monoclinic RuTaO₅ [Cc] by r²SCAN+rVV10 → highest magnetic moment on any atom 1.11 μ_B, magnetization 0.00 T, FM stabilisation energy against the most favourable competing order -225 meV per magnetic atom
Hf2CuSi3 [P63/mmc] by r2SCAN → calculated VBM–CBM gap 0.00 eV
monoclinic magnesium dimolybdate [P2₁/c] by r2SCAN → ρ 3.44 g cm⁻³, energy relative to competing phases 6 meV per atom, cohesive energy (E_coh) 5.60 eV atom⁻¹
orthorhombic BaYCuTe₃ [Cmcm] by r²SCAN+rVV10 → calculated minimum vertical gap between the valence and conduction bands 1.09 eV
RbBC8 [P-6] by r²SCAN+rVV10 → cell volume per atom 13.8 Å3/atom
orthorhombic LiMnOs₃ [P2₁2₁2₁] by r2SCAN → net magnetic moment μ 0.00 Bohr magnetons per atom
tetragonal V₂FeB₂ [P4/mbm] by r2SCAN → ρ 6.35 g cm⁻³, energy relative to competing phases 51 meV per atom, cohesive energy (E_coh) 5.96 eV atom⁻¹, D(E_F) 0.40 per eV per atom
orthorhombic indium vanadate [Cmcm] by r2SCAN → bulk modulus B 87 GPa [lab value: bulk modulus 69 GPa (powder, synchrotron X-ray diffraction in a diamond-anvil cell)]
tetragonal Mg₃CoFe₈O₁₆ [I4̄2d] by r²SCAN+U → formation energy per atom -1.95 eV atom⁻¹
orthorhombic MgSc₂TaS₆ [Imma] by r²SCAN+rVV10 → formation energy per atom -1.77 eV atom⁻¹
monoclinic SiTeSe [P2₁/c] by r²SCAN+rVV10 → calculated VBM–CBM gap 1.71 eV
monoclinic Be₂InSi₂N₅ [P2₁] by r2SCAN → cell volume per atom 9.5 Å3/atom
tetragonal sodium tetrafluoroborate [P4/nmm] by r²SCAN+rVV10 → cell volume per atom 13.2 Å3/atom [lab value: NaBF4 (Cmcm): volume 12.11 Å³/atom (diffraction)]
trigonal VMoC [P31m] by r2SCAN → formation energy per atom -0.38 eV atom⁻¹
rhombohedral Hf₄N₃ [R3m] by r2SCAN → highest magnetic moment on any atom 0.10 μ_B, magnetization 0.09 T, unsigned degree of spin polarisation at E_F 69 %
tetragonal LiAlSnSe₄ [I4̄] by HSEsol → cell volume per atom 25.9 Å3/atom
Na2VMnH6 [P4/mnc] by r²SCAN+rVV10 → highest magnetic moment on any atom 3.58 μ_B, magnetization 0.00 T, FM stabilisation energy against the most favourable competing order -8 meV per magnetic atom
orthorhombic zirconyl carbonate [Pnma] by r²SCAN+rVV10 → net magnetic moment μ 0.00 Bohr magnetons per atom
triclinic CuRhO₃ [P1̄] by r²SCAN+U+rVV10 → bulk modulus B 178 GPa
cubic Sc₅Co₈Sn₃(221) slab [Pm3̄m] by r2SCAN → E_surf 1.90 J/m^2
monoclinic ZrCoPd₂ [Pm] by r2SCAN (remark: the magnetic order is undecided) → highest magnetic moment on any atom 1.94 μ_B, magnetization 0.25 T, unsigned degree of spin polarisation at E_F 27 %, FM stabilisation energy against the most favourable competing order 0.0 meV per magnetic atom
triclinic Fe₇Si₃O₁₀(OH)₈ [P1] by r²SCAN+U+rVV10 (remark: the magnetic order is undecided) → net magnetic moment μ 0.56 Bohr magnetons per atom
La6Gd2O11 [Pm] by r2SCAN → formation energy per atom -3.52 eV atom⁻¹
Y2IrO5 [C2/m] by r2SCAN → formation energy per atom -2.72 eV atom⁻¹
rhombohedral Ru₂Cu₄Si [R3̄m] by r2SCAN → cell volume per atom 12.5 Å3/atom
monoclinic Cs₂ErGaBr₆ [P2₁/c] by r2SCAN (remark: 4f moments left out) → net magnetic moment μ 0.00 Bohr magnetons per atom
monoclinic YGaMoO₆ [P2₁/c] by r2SCAN → ρ 5.67 g cm⁻³, energy relative to competing phases 31 meV per atom, cohesive energy (E_coh) 5.93 eV atom⁻¹
orthorhombic TaW₄C₅ [Amm2] by r2SCAN → formation energy per atom -0.18 eV atom⁻¹
Ti2CO2 [Pmn21] by r²SCAN+rVV10 → cell volume per atom 10.2 Å3/atom
orthorhombic beryllium hydride [Pnma] by HSE06 → calculated minimum vertical gap between the valence and conduction bands 7.16 eV
monoclinic SrFe₂SiO₅ [C2/c] by r²SCAN+U → net magnetic moment μ 0.00 Bohr magnetons per atom
monoclinic BeB₂O₄ [Cc] by r2SCAN → net magnetic moment μ 0.00 Bohr magnetons per atom